First-principles data

LaMn2Si2C (P4/mmm, tetragonal), magnetic moments reversed on every other (001) plane by TM -> net magnetization 0.00 μB/atom
beta-SnSe (Cmcm) by rev-vdW-DF2 -> average volume per atom 26.8 Å^3/atom [lab value: SnSe (Fm-3m): volume 27.27 Å³/atom (diffraction)]
Ca3PdGa3Sn2 (P-62m, hexagonal) by AM05 (remark: doubtful: it includes the strain energy of another functional's geometry) -> enthalpy of formation -0.61 eV per atom
PbSnSeTe (Pmm2, orthorhombic), under biaxial strain of +2.4% in the (001) plane, other dimensions fixed by DFT (r2SCAN) -> calculated direct gap E_g,dir 0.156 eV
Rh4Fe (R-3m, rhombohedral) by HSEsol -> calculated E_g 0.00 eV
ZnFeO2 (Pmmm) by hybrid DFT (HSE06) -> net magnetization 0.00 μB/atom
Y2ScAlO6 (R-3, rhombohedral) by DFT-PBEsol -> average volume per atom 11.2 Å^3/atom
RuCu11 (C2/m, monoclinic) by DFT (r2SCAN) -> density 9.478 g/cm³, average nearest-neighbor distance ⟨d_NN⟩ 2.513 Å, lattice constant a 8.502 Å, cell length b 7.737 Å, unit cell dimension c 4.353 Å, conventional unit-cell parameter β 101.8 deg